Calculated properties

| compound | space group | theory | bulk modulus [GPa] | observed |
|---|---|---|---|---|
| L12 Sn₃La | Pm3̄m | DFT-r2SCAN | 60 | bulk modulus = 51.5 GPa (295 K, from elastic constants of the neutron phonon dispersion) |
| 2H-SiGe | - | PET-OMAD-S (machine-learned potential) | 76 | - |
| Mg5S2Se3 | I-4m2 | PET-OMat-S (machine-learned potential) | 49 | - |
| Au₂PdPt | P2/m | EAM (force field) | 190 | - |